At the r²SCAN level, Ba1 Co1 P2 Ru1 (space group No. 119) shows a ρ(300 K) for 8 nm × 8 nm wire (r2SCAN, SOC-corrected where applicable) of 39.2 μΩ-cm, an electron transport relaxation time τtr at 300 K (Drude model, r2SCAN, incl. any SOC correction) of 18.4 fs, an electrical resistivity due to phonon scattering at 77 K in the Ziman approximation, using r2SCAN with any correction for spin-orbit interaction of 3.05 μΩ-cm, a Drude plasma energy at the r2SCAN level, with any correction for the spin-orbit interaction of 3.37 eV, a temperature coefficient of the phonon-limited resistivity at 300 K (r2SCAN, with any spin-orbit correction) of 0.385 % per K and a ρ_max/ρ_min over directions (r2SCAN, SOC-corrected where applicable) of 3.19. At the r2SCAN+rVV10, with independent particles level, NaSb2Te4 (space group R-3m) shows a film extinction coefficient at 193 nm of 1.23 and a film refractive index at 193 nm of 0.91. According to r²SCAN, wurtzite-stannite Cu2CdSiS4 has a maximum directional lattice thermal conductivity at 300 K from the Boltzmann transport equation with r2SCAN of 4.25 W/mK. According to r²SCAN, a (11-1)-oriented dimagnesium titanate surface (space group No. 12) has a surface energy γ of 0.84 J/m². According to r2SCAN+rVV10, a (101)-oriented Ba2 S4 V1 surface (space group No. 11) has a surface energy γ of 0.48 J/m². According to anisotropic Eliashberg theory in PBEsol, N5 Sc4 Ti1 (space group No. 87) has a Tc (aniso. Eliashberg) of 0.1 K. At the HSEsol, of the electrons alone, at long wavelengths level, Al1 As2 Na3 (space group No. 72) shows a refractive index anisotropy (Δn) of 0.247 and a refr. index of 2.539. At the HSE06+D3 level, As1 Ge1 Se1 (space group No. 52) shows a volume of 24.0 Å^3/atom. As measured, it has a volume of 24.94 Å³/atom (diffraction).